Calculations on SrCaGaSbO<sub>6</sub> (space group I-4) with DFT (r2SCAN) yield a volume of 11.9 Å³/atom.
With PBE+D3(BJ), we obtain for indium monotelluride (InTe) (space group C2/m) a volume of 30.2 Å³/atom. In the lab, InTe (Fm-3m) shows a volume of 29.22 Å³/atom (diffraction).
Calculations on ordered Cd<sub>0.5</sub>Hg<sub>0.5</sub>S<sub>0.75</sub>Se<sub>0.25</sub> (space group P3m1) ((10-10) biaxial strain, ε = +2%) with PET-OMat-S (machine-learned potential) yield a volume of 28.0 Å³/atom.
With DFT (PBE), we obtain for CoPtNi (space group Imm2) a volume of 12.6 Å³/atom.
Calculations on Be2YNbSi2 (space group P-3m1) (-2% biaxial strain in the (0001) plane) with MACE-MPA-0 (machine-learned potential) yield a volume of 14.5 Å³/atom.
Calculations on aluminium tantalate (AlTaO<sub>4</sub>) (space group I-4m2) ((001) biaxial strain, ε = -3%) with DFT (r2SCAN) yield a volume of 11.2 Å³/atom. Experiment gives unstrained AlTaO4 (C2/m) a volume of 11.73 Å³/atom (diffraction).
With CHGNet 0.3.0+D3(BJ) (machine-learned potential), we obtain for perovskite potassium nickel trifluoride ((001) biaxial strain, ε = +0.8%) a volume of 13.2 Å³/atom.
Calculations on MnFe<sub>4</sub>Pt<sub>2</sub>Ni<sub>3</sub> (space group Pm) with DFT (PBE) yield a volume of 12.6 Å³/atom.
With DFT (PBE), we obtain for MnCo<sub>4</sub>Ni<sub>3</sub> (space group P-4m2) (-1% uniaxial deformation along [001]) a volume of 11.1 Å³/atom.
Calculations on SnSSe (space group P6<sub>3</sub>mc) ((0001) biaxial strain, ε = -1.5%) with PBE+D3 yield a volume of 24.8 Å³/atom.
With PET-MAD-S 1.6 (machine-learned potential), we obtain for titania (TiO<sub>2</sub>) (space group P6<sub>2</sub>22) a volume of 19.8 Å³/atom. Experimentally, TiO2 (P42/mnm) has a volume of 10.41 Å³/atom (diffraction).
Calculations on iridium (Ir) (space group P6<sub>3</sub>/mmc) with PW91 yield a volume of 14.6 Å³/atom. Measurements on Ir (Fm-3m) find a volume of 14.15 Å³/atom (diffraction).
Calculations on NiZnSn<sub>2</sub> (space group P-3m1) (at 2.5 GPa) with PET-OMat-S (machine-learned potential) yield a volume of 19.1 Å³/atom.
Calculations on ordered BiTe<sub>0.5</sub>Se<sub>0.5</sub> (space group P3m1) (-3% uniaxial deformation along [1-100]) with GFN1-xTB (tight binding) yield a volume of 28.6 Å³/atom.
With DFT (LDA), we obtain for Sn<sub>2</sub>SiC (space group R3m) a volume of 19.0 Å³/atom.
With AM05, we obtain for B6P (space group R-3m) (at 6 GPa) a volume of 8.4 Å³/atom.